Calculations on Nb₆CN₂ in P-31c, No. 163 with MACE-MPA-0 (machine-learned potential) yield a formation enthalpy of -0.74 eV/atom.
With BLYP, we obtain for sodium tin arsenide (NaSn₂As₂) in R-3m, No. 166 an average volume per atom of 29.4 A^3/atom. Experiment gives it a volume of 25.55 Å³/atom (diffraction).
With r²SCAN, we obtain for NbTi3O8 in Pmm2 (+4.5% biaxial strain in the (100) plane, other dimensions held) an average distance from each atom to its closest neighbor of 1.921 Å, a distance from oxygen to the closest atom in its first coordination shell of 1.852 Å and a largest O–ligand distance in the first coordination shell of 2.145 Å.
Calculations on InB₂As₃ in Cmc2₁, No. 36 (under an applied pressure of 16 GPa) with LAK yield a theoretical band gap of 0.00 eV.
Calculations on intermetallic Co₃Fe₂ in C2/m, No. 12 with PBEsol yield a theoretical density of 8.934 g/cm3, an average distance from each atom to its closest neighbor of 2.449 Å, a cell parameter a of 7.832 Å, a lattice parameter b of 3.482 Å, a c lattice constant of 5.537 Å and a conventional unit cell angle β of 134.7 degrees.
Calculations on SbVSe4 in P-6m2 (no spin) with PBE+D3(BJ) yield an average volume per atom of 21.9 A^3/atom.
Calculations on intermetallic Al₂AgCu in P-6m2, No. 187 (at the lattice parameters of Co₂AgCu) with PBE yield a near-Fermi-level density of states (DOS, window half-width ≈ 0.2 eV) of 0.312 states/eV per atom and a mean Fermi speed of 8.313 10⁵ m/s.
Calculations on manganese germanide (Mn₃Ge) in Pm-3m, No. 221 with PW91 (remark: doubtful) yield a magnetic moment of 1.27 μ_B/atom. Experimentally, Mn3Ge (D0_22, I4/mmm) has a saturation moment per atom of 0.23 μB (298 K, composition Mn3.4Ge).
With PBE, we obtain for ScLuAl2O6 in P-3m1 (+2.25% shear strain between [0001] and [1-100]) an energy difference ΔE with respect to the unstrained lattice of 2.334 meV atom⁻¹ and a shearing stress (τ) of 3.044 GPa.
Calculations on 2H-Si₀.₅Ge₀.₅ (-4.5% strain along [11-20], no Poisson relaxation) with PBE yield an average distance from each atom to its closest neighbor of 2.369 Å, a distance from silicon to the closest atom in its first coordination shell of 2.369 Å and a largest Si–ligand distance in the first coordination shell of 2.414 Å.
Calculations on intermetallic In₃CuSn in Cm, No. 8 with PET-OMat-S (machine-learned potential) yield a Hill-averaged shear modulus G_H of 3.80 GPa, a VRH-averaged elastic modulus E of 11.09 GPa, a Poisson's ratio ν_H in the Hill approximation of 0.461, a v_L (polycrystal) of 2.684 km/s, a polycrystalline transverse sound velocity of 0.721 km/s and a Debye temperature Θ_D from the average sound velocity of 84.96 K.
Calculations on Zn5S3Se2 in R3m (+2% uniaxial strain along [1-100], other dimensions held) with PBE yield an energy difference ΔE with respect to the unstrained lattice of 2.590 meV atom⁻¹ and a uniaxial normal stress (compression negative) of 2.051 GPa.